Calculated properties

## calcium gallium nitride CaGaN [P4/mmm]
HSE06 results
remark: doubtful: it includes the strain energy of another functional's geometry
ΔH_f: -0.39 eV atom⁻¹

## SrHgSn [P63mc]
PET-OMat-S (machine-learned potential) results
ΔH_f: -0.56 eV atom⁻¹

## TaNbPt [Fmmm]
r2SCAN+rVV10 results
ΔH_f: -0.46 eV atom⁻¹

## intermetallic WMo2Re [P4/mmm]
PBEsol results
ΔH_f: 0.05 eV atom⁻¹

## zinc yttrium nitride ZnY3N [Pm-3m]
LDA results
ΔH_f: -0.97 eV atom⁻¹

## NiCuAl [Amm2]
PBEsol results
ΔH_f: -0.21 eV atom⁻¹

## KCdSbBrF5 [P1]
HSE06 results
ΔH_f: -2.23 eV atom⁻¹

## C15 YIr2 [Fd-3m]
r2SCAN results
ΔH_f: -0.90 eV atom⁻¹
observed: formation enthalpy = -178.2 kJ/mol, or -0.6156 eV/atom (powder, direct synthesis calorimetry at 1473 K)

## copper aluminum chloride CuAlCl4 [I-4]
r2SCAN results
ΔH_f: -1.40 eV atom⁻¹

## yttrium titanium boride YTiB4 [P6/mmm]
r2SCAN results
ΔH_f: -0.86 eV atom⁻¹

## intermetallic NbAgCo4 [F-43m]
HSE06 results
remark: doubtful
ΔH_f: 0.00 eV atom⁻¹

## Ga3SbNAs3 [Pmm2]
PBEsol results
ΔH_f: 0.07 eV atom⁻¹

## NbPtCu [P-6m2]
HSE06 results
ΔH_f: -0.44 eV atom⁻¹

## Sr3VAsO8 [R3m]
RPA@r2SCAN results
ΔH_f: -2.82 eV atom⁻¹

## calcium gold hydride CaAuH3 [R3m]
PBEsol results
ΔH_f: -0.33 eV atom⁻¹

## intermetallic KNaCd2Bi2 [P4mm]
HSE06 results
ΔH_f: -0.35 eV atom⁻¹